DFT results

compound; symmetry; case; method; remark; result; lab value
SiGe; P-6m2; +2.4% biaxial strain in the (10-10) plane; GFN1-xTB (tight binding); without LO-TO splitting; top optical phonon 415 cm⁻¹; Si0.5Ge0.5 (diamond-type random alloy, Fd-3m): highest zone-centre phonon 490 cm⁻¹ (film, 300 K, Raman scattering)
GeO2; P63/mmc; -; HSE06@PBE; -; calculated smallest direct gap 4.858 eV; GeO2 (rutile, P42/mnm): band gap 4.6 eV (single crystal, spectroscopic ellipsometry)
SbNbC2; -; atomically thin sheet, uniaxial strain εyy = -1.2%, y in-plane and ⊥ shortest lattice vector; PBE+SOC; -; hole mass (harmonic mean over directions) 0.634 m_e; -
Zn5SSe3Te; Imm2, #44; (001) in-plane biaxial strain of +1.6%, no out-of-plane cell relaxation; DFT-PBE; doubtful; static permittivity 11.7; -
NbWSe3S; -; sheet, +0.8% biaxial strain in its plane; DFT-PBEsol; -; "density of states within about 0.2 eV of the Fermi level 0.616 states/eV per atom; energy relative to the unstrained cell 1.362 meV/atom; mean in-plane stress, positive in tension 1.054 N/m"; -
ScTiN2; P4/mmm, #123; under an applied pressure of 5 GPa; DFT (LDA); -; lowest optical phonon at the zone centre (negative if imaginary) 297.8 cm⁻¹; -
PtTi; P4/mmm, #123; -; DFT (LDA); -; density of states within about 0.4 eV of the Fermi level 1.144 states/eV per atom; -
CoCu; P3m1, #156; -; revTPSS; -; net moment 0.81 μB per atom; -
InGa3Se2S2; P3m1, #156; ε_biax = -0.75% in the (0001) plane; MACE-MPA-0+D3(BJ) (machine-learned potential); -; volume 24.4 Å³ per atom; -
Bi3SbTe6; -; atomically thin sheet; PW91; -; electron affinity 4.33 eV; -
indium(III) phosphide; -; -; DFT-PBEsol; doubtful; static permittivity 15.1; static permittivity 12.5 (300 K, semi-insulating, microwave transmission interference)
hafnium orthosilicate; F-43m, #216; using the GeSiO4 cell parameters; DFT-r2SCAN; doubtful; hole mass (harmonic mean over directions) 1.894 m_e; -
CoNi3Sn4; R3, #146; -; DFT-PBEsol; -; density of states at the Fermi level 0.565 states/eV per atom; -
LiPt6Cd; P4/mmm, #123; -; DFT-r2SCAN; -; volume 15.2 Å³ per atom; -
Al3PAs2; P6_3mc, #186; -; PET-OMat-S+D3(BJ) (machine-learned potential); -; "elastic constant C44 34.41 GPa; Poisson's ratio (Hill average) 0.274; Vickers hardness (empirical estimate) 6.258 GPa; longitudinal speed of sound in a polycrystal 6.338 km/s; transverse speed of sound in a polycrystal 3.539 km/s; elastic Debye temperature 419.3 K"; -
MoTaC2; P-3m1, #164; -; MACE-MPA-0 (machine-learned potential); -; bulk modulus 406 GPa; -
Ge2SSe3; C2, #5; ε_biax = -1% in the (100) plane; SevenNet-0 (machine-learned potential); -; volume 28.1 Å³ per atom; -
GaAlNSb; Cm, #8; -; PET-MAD-S 1.6 (machine-learned potential); -; lowest optical phonon at the zone centre (negative if imaginary) 45.26 cm⁻¹; -
ZrWO5; C2, #5; C2 ordered phase; MACE-MPA-0 (machine-learned potential); -; bulk modulus 171 GPa; -
ScAlSi2O7; C2, #5; ε_biax = +0.75% in the (100) plane; rigid-ion Morse (force field); -; volume 10.8 Å³ per atom; -
In5AgTe3; P-62m; -; DFT-PBE; doubtful: it includes the strain energy of another functional's geometry; energy of formation -0.04 eV per atom; -
GaAl2N3; P6_3mc, #186; -; rSCAN; doubtful: it includes the strain energy of another functional's geometry; energy of formation -1.36 eV per atom; -
PbAs2S4; Pnma, #62; -; DFT-PBE; -; volume 23.5 Å³ per atom; volume 23.16 Å³/atom (diffraction)
NbWCo4; F-43m; -2.25% uniaxial strain along [110], other dimensions held; MACE-MPA-0 (machine-learned potential); -; "energy relative to the unstrained cell 7.392 meV/atom; uniaxial stress, positive in tension -8.792 GPa"; -
Mg2PtO4; Imma, #74; -; DFT (LDA); -; hole mass (harmonic mean over directions) 1.522 m_e; -
Ga4TeSe3; P3m1, #156; -; HSE06@PBE; -; calculated band gap 0.84 eV; -
Au3In5Sn3Sb; Amm2, #38; -; DFT (LDA); -; volume 25.0 Å³ per atom; -
Zr3Si3N8; P-6, #174; -; PET-OMat-S (machine-learned potential); -; "shear modulus (Hill average) 36.86 GPa; Young's modulus (Hill average) 101.1 GPa; elastic constant C11 173.2 GPa; elastic constant C12 127.2 GPa; elastic constant C13 73.49 GPa; elastic constant C33 284.0 GPa"; -
HfSnO4; Cmmm, #65; under an applied pressure of 5 GPa; PBE0@PBE; -; calculated smallest direct gap 5.118 eV; -
Zn3CTe; Pmmm; at 16 GPa; DFT-PBE; -; density of states within about 0.2 eV of the Fermi level 0.198 states/eV per atom; -
MgZnO2; P3m1, #156; ε_biax = -1.5% in the (0001) plane; DFT (LDA); -; volume 11.3 Å³ per atom; -
InGaO3; R-3, #148; under an applied pressure of 8 GPa; DFT-PBEsol; -; "lattice constant a 5.186 Å; lattice constant c 13.87 Å; density 7.172 g/cm³; mean distance to the nearest neighbour 1.962 Å; shortest distance from Ga to its first shell of neighbours 1.932 Å; longest distance from Ga to its first shell of neighbours 2.047 Å"; -